Crystal; Space group; Theory; Result; experiment
alpha-silver vanadium trioxide; C2/c, No. 15; r2SCAN+rVV10; volume per atom 13.6 Å³/atom; volume 14.08 Å³/atom (diffraction)
Bi2Al2V2O9; Pbam, No. 55; r²SCAN; "ρ 6.17 g/cm³; E_compound − E_competing phases 53 meV/atom; cohesive energy 5.54 eV/atom; density of states at the Fermi energy 0.05 per eV per atom"; -
uranium(V) oxide (U2O5); Cmcm, No. 63; r2SCAN+U; "site magnetic moment (max.) 0.87 μ_B; net magnetization 0.00 T; energy of the lowest non-ferromagnetic order relative to the ferromagnetic state -5 meV per magnetic atom"; -
spinel monocalcium ferrite; -; r2SCAN+U+rVV10; "spin polarisation of the current along its most favourable direction 0.0 %; max. AM spin splitting 0.00 eV; average altermagnetic spin splitting 0.000 eV; energy by which the lowest altermagnetic ordering is favored over its best non-AM competitor -6.3 meV per magnetic atom"; -
MnWCl7; P1, No. 1; r2SCAN+rVV10; "site magnetic moment (max.) 4.30 μ_B; net magnetization 0.00 T; energy of the lowest non-ferromagnetic order relative to the ferromagnetic state -7 meV per magnetic atom"; -
RbMnCl3; P6322; r2SCAN+U; "ρ 2.50 g/cm³; E_compound − E_competing phases 34 meV/atom"; RbMnCl3 (hexagonal, hexagonal BaTiO3 type, P63/mmc): density 3.107 g/cm³ (X-ray density)
Na2Fe5O8; P-4; r²SCAN; "ρ 3.76 g/cm³; E_compound − E_competing phases 112 meV/atom; cohesive energy 4.82 eV/atom; density of states at the Fermi energy 0.20 per eV per atom"; -
ZrTiGe; I4/mmm, No. 139; PBE; "ρ 6.43 g/cm³; E_compound − E_competing phases -56 meV/atom; cohesive energy 5.81 eV/atom; density of states at the Fermi energy 0.94 per eV per atom"; -
MgTa2B4C; P63/mmc, No. 194; r²SCAN; volume per atom 9.8 Å³/atom; -
RbNaTiO3; Cmcm, No. 63; HSE06; calculated E_g^dir 5.41 eV; -
KNaSe; P63/mmc, No. 194; r2SCAN+rVV10; net magnetization 0.00 μB per atom; -
Sb3As; R3, No. 146; r2SCAN+rVV10; volume per atom 30.4 Å³/atom; -
RhOF; Pmmn, No. 59; r2SCAN+D4; net magnetization 0.00 μB per atom; -
MnFe4Se4; P-43m, No. 215; r²SCAN; "site magnetic moment (max.) 4.05 μ_B; net magnetization 0.56 T; energy of the lowest non-ferromagnetic order relative to the ferromagnetic state -81 meV per magnetic atom"; -
caesium tetraiodomercurate (Cs2HgI4); P21/m, No. 11; PBE; "ρ 4.26 g/cm³; E_compound − E_competing phases 8 meV/atom; cohesive energy 2.04 eV/atom"; -
ScPdAs; F-43m, No. 216; r2SCAN with spin-orbit coupling; "overall single-axis fraction of the CBM spin texture (r2SCAN) 33 %; valley splitting at the valence band maximum (r2SCAN) 0.000 meV"; -
LiCr3O8; Pnnm, No. 58; r2SCAN+U; "site magnetic moment (max.) 2.36 μ_B; net magnetization 0.00 T; energy of the lowest non-ferromagnetic order relative to the ferromagnetic state -12 meV per magnetic atom"; -
Ge5As2Te2; P-3m1, No. 164; r2SCAN+rVV10; ΔH_f 0.10 eV/atom; -
Li3TlHg2Te4; I-4m2, No. 119; HSE06; calculated band gap 1.58 eV; -
KAgPo; Pnma, No. 62; r2SCAN+rVV10; "elastic shear modulus 16.3 GPa; E 41.8 GPa"; -
NbSeBr; R3m, No. 160; r2SCAN+D4; volume per atom 24.0 Å³/atom; -
RbCuF3; P4/mbm; r2SCAN+rVV10; ΔH_f -2.42 eV/atom; -
Gd6CoTe2; P-62m; PBE; "site magnetic moment (max.) 7.20 μ_B; net magnetization 2.14 T; absolute value of the spin polarization at E_F 23 %; energy of the lowest non-ferromagnetic order relative to the ferromagnetic state 3 meV per magnetic atom"; -
KCdGaS3; P2221, No. 17; r²SCAN; net magnetization 0.00 μB per atom; -